Computed values

## Rh3GaC (Pm-3m)
r2SCAN+rVV10 results
formation energy: -0.14 eV/atom

## NbW2CrN2 (P4mm)
DFT-r2SCAN results
formation energy: -0.49 eV/atom

## Ca2HgO2I2 (C2/m)
MS2 results
remark: doubtful: it includes the strain energy of another functional's geometry
formation energy: -1.87 eV/atom

## Ta4Nb3W (P4/mmm)
PET-MAD-S 1.6 (machine-learned potential) results
formation energy: -0.02 eV/atom

## CdAlGaS2Te2 (C2)
TPSS results
remark: doubtful: it includes the strain energy of another functional's geometry
formation energy: -0.60 eV/atom

## Cr4CN (I-4m2)
DFT-PBEsol results
formation energy: -0.26 eV/atom

## LaTa2Ge2 (I4/mmm)
PET-OMAD-S (machine-learned potential) results
formation energy: -0.51 eV/atom

## GaBr2I (C2/m)
r2SCAN+D3(BJ) results
formation energy: -0.96 eV/atom

## Ag2B2S3Se (P1), P1 configuration, 42% heteroatomic pairs
SCAN results
remark: doubtful: it includes the strain energy of another functional's geometry
formation energy: -0.28 eV/atom

## AuScO2 (R-3m)
DFT-HSE06 results
formation energy: -2.33 eV/atom

## SnSi5 (R32)
DFT-PBEsol results
formation energy: 0.08 eV/atom

## MnPtTe (R3m)
OFR2 results
remark: doubtful: it includes the strain energy of another functional's geometry
formation energy: -0.26 eV/atom

## Ca2RuZnO6 (I4/m)
DFT-PBEsol results
formation energy: -1.90 eV/atom

## Zn3AsCl3 (Pm)
revTPSS results
remark: doubtful: it includes the strain energy of another functional's geometry
formation energy: -0.71 eV/atom

## K2NaZnF6 (I4/m)
PET-MAD-S 1.6 (machine-learned potential) results
remark: doubtful
formation energy: -2.68 eV/atom

## C4H7I2NTe2 (Cc)
DFT-r2SCAN results
formation energy: -0.06 eV/atom

## YMnC (P42/mmc)
DFT-r2SCAN results
remark: not the ground state
formation energy: -0.36 eV/atom

## Na2NbVS4 (P-6m2)
RPA@r2SCAN results
remark: doubtful: it includes the strain energy of another functional's geometry
formation energy: -1.39 eV/atom

## CsHg2P (I41/amd)
DFT-PBEsol results
formation energy: 0.09 eV/atom

## BePb3S4 (R-3m)
PET-OMAD-S (machine-learned potential) results
formation energy: -0.45 eV/atom

## orthorhombic potassium metaniobate
DFT (LDA) results
formation energy: -2.94 eV/atom
measured: formation enthalpy -1336 kJ/mol (orthorhombic perovskite, powder, 298 K, oxide melt solution calorimetry with thermochemical cycle)

## C6H4S4 (P21/c)
DFT (LDA) results
remark: doubtful: it includes the strain energy of another functional's geometry
formation energy: 0.17 eV/atom

## MnIrCoGe (F-43m)
MS0 results
formation energy: -0.47 eV/atom

## InGa6Sb7 (R3m)
PET-OMat-S (machine-learned potential) results
formation energy: -0.13 eV/atom

## Ba2Au4InSi3 (P-4m2)
PET-OMat-S (machine-learned potential) results
formation energy: -0.46 eV/atom

## CdRhCl6 (R-3)
MS0 results
formation energy: -0.70 eV/atom

## TaW5Re (Fmm2)
DFT-HSE06 results
formation energy: 0.00 eV/atom

## HfFeRhAl (F-43m)
AM05 results
formation energy: -0.72 eV/atom

## MgAg3 (Pmmn)
TM results
remark: doubtful: it includes the strain energy of another functional's geometry
formation energy: -0.12 eV/atom

## Co2Au2GaSb (P-6m2)
MACE-MPA-0 (machine-learned potential) results
formation energy: 0.11 eV/atom

## Zr4Pt4SiGe3 (Pm)
AM05 results
remark: doubtful: it includes the strain energy of another functional's geometry
formation energy: -1.11 eV/atom

## HfZr3Mo2Si4 (Immm)
DFT-PBEsol results
formation energy: -0.86 eV/atom